{"compound": "Hg3Te2I2", "space_group": "I2_13, cubic", "experimental value": "Hg3Te2I2 (C2/c): band gap = 1.93 eV", "method": "HSE06", "calculated Eg^dir [eV]": 2.48}
{"compound": "CsInSe2", "space_group": "C2/c", "method": "r2SCANh", "calculated Eg^dir [eV]": 3.10, "density ρ [g/cm3]": 4.38}
{"compound": "K2NbVF6", "space_group": "Fm-3m, cubic", "method": "PBE", "calculated Eg^dir [eV]": 0.70}
{"compound": "beta-Na2S2", "space_group": "P63/mmc", "experimental value": "density = 2.05 g/cm³ (β, Li2O2 type)", "method": "HSE06", "calculated Eg^dir [eV]": 2.37, "density ρ [g/cm3]": 2.05, "signed distance to the hull of all other phases (positive above) [meV/atom]": -15}
{"compound": "Cs2ZrO3 (cesium zirconate)", "space_group": "Cmcm, orthorhombic", "method": "PBE", "calculated Eg^dir [eV]": 3.93}
{"compound": "Rb2ScInCl6", "space_group": "Fm-3m, cubic", "method": "HSE06", "calculated Eg^dir [eV]": 3.29}
{"compound": "ZnSiTe3", "space_group": "C2/m, monoclinic", "method": "HSE06", "calculated Eg^dir [eV]": 1.43}
{"compound": "RbPaS3", "space_group": "Pm-3m, cubic", "method": "HSE06", "calculated Eg^dir [eV]": 2.10}
{"compound": "BaPuF6", "space_group": "C2, monoclinic", "method": "r²SCAN", "calculated Eg^dir [eV]": 1.69}
{"compound": "Ba3InO4F", "space_group": "P-43m, cubic", "method": "HSE06", "calculated Eg^dir [eV]": 4.21}
{"compound": "AgAlTe2", "space_group": "I-42d", "experimental value": "band gap = 2.35 eV", "method": "HSEsol", "calculated Eg^dir [eV]": 2.09, "density ρ [g/cm3]": 5.43, "signed distance to the hull of all other phases (positive above) [meV/atom]": -61}
{"compound": "Cs3Rb2CuSb2", "space_group": "R-3m", "method": "HSE06", "calculated Eg^dir [eV]": 2.07}
{"compound": "YHfTaO6", "space_group": "P-1", "method": "HSE06", "calculated Eg^dir [eV]": 4.83}
{"compound": "SrZnSbH", "space_group": "P3m1, trigonal", "method": "HSE06", "calculated Eg^dir [eV]": 2.20, "density ρ [g/cm3]": 5.32, "signed distance to the hull of all other phases (positive above) [meV/atom]": -93}
{"compound": "BiCdO2I", "space_group": "P21/m", "experimental value": "BiCdO2I (alloy, I4/mmm): band gap = 2.52 eV (nanostructure, optical absorption edge)", "method": "HSE06", "calculated Eg^dir [eV]": 3.42}
{"compound": "ZnMn2F6", "space_group": "C2/m, monoclinic", "method": "HSE06", "calculated Eg^dir [eV]": 4.25, "density ρ [g/cm3]": 4.19}
{"compound": "aragonite-type strontium carbonate", "method": "HSE06", "calculated Eg^dir [eV]": 6.47}
{"compound": "AlV2BO8", "space_group": "P2_12_12_1, orthorhombic", "system": "non-spin-polarized", "method": "r²SCAN", "calculated Eg^dir [eV]": 3.49}
{"compound": "Th2AsON", "space_group": "I-4m2, tetragonal", "method": "HSE06", "calculated Eg^dir [eV]": 1.31, "calculated Eg (with SOC) [eV]": 1.09, "density ρ [g/cm3]": 9.72, "signed distance to the hull of all other phases (positive above) [meV/atom]": 13}
{"compound": "Ba4Mn2Nb2O11", "space_group": "Pm, monoclinic", "method": "r2SCAN+U", "calculated Eg^dir [eV]": 1.28}
{"compound": "Na2PdC2", "space_group": "Immm, orthorhombic", "experimental value": "Na2PdC2 (P-3m1): smallest direct gap = 2.09 eV (powder, diffuse reflectance)", "method": "HSE06", "calculated Eg^dir [eV]": 1.89}
{"compound": "half-Heusler LiMgSb", "method": "HSE06", "calculated Eg^dir [eV]": 2.26}
{"compound": "BiB2O3F3", "space_group": "P1, triclinic", "method": "HSE06", "calculated Eg^dir [eV]": 7.21, "density ρ [g/cm3]": 4.52, "signed distance to the hull of all other phases (positive above) [meV/atom]": 55}
{"compound": "GaTeI", "space_group": "P3m1, trigonal", "method": "HSE06", "calculated Eg^dir [eV]": 1.73}
{"compound": "LiLaSnP2", "space_group": "R-3m, rhombohedral", "method": "r²SCAN", "calculated Eg^dir [eV]": 0.26}
{"compound": "NaInTe2", "space_group": "R-3m, rhombohedral", "method": "HSE06", "calculated Eg^dir [eV]": 0.88}
{"compound": "rock-salt potassium bromide", "space_group": "Fm-3m, cubic", "experimental value": "band gap = 7.3 eV (threshold of recombination-luminescence excitation)", "method": "HSE06", "calculated Eg^dir [eV]": 5.68}
{"compound": "FrKAu2Cl6", "space_group": "P2_1/m, monoclinic", "method": "HSEsol", "calculated Eg^dir [eV]": 2.10, "calculated Eg (with SOC) [eV]": 1.89, "density ρ [g/cm3]": 4.74, "signed distance to the hull of all other phases (positive above) [meV/atom]": 10}
{"compound": "Lu5B3O12", "space_group": "P63/m", "method": "PBE0", "calculated Eg^dir [eV]": 4.80, "density ρ [g/cm3]": 8.23, "signed distance to the hull of all other phases (positive above) [meV/atom]": 124}
{"compound": "LaHfO2N (lanthanum hafnium oxynitride)", "space_group": "P2_12_12_1, orthorhombic", "experimental value": "LaHfO2N (Pnma): band gap = 3.35 eV", "method": "HSE06+D3", "calculated Eg^dir [eV]": 3.82, "density ρ [g/cm3]": 8.93}
{"compound": "Li4BiSe2I3", "space_group": "R3m, rhombohedral", "method": "r2SCAN+D4", "calculated Eg^dir [eV]": 1.26}
{"compound": "Tl2AgCuTe2", "space_group": "Pmc2_1, orthorhombic", "method": "HSE06", "calculated Eg^dir [eV]": 1.34}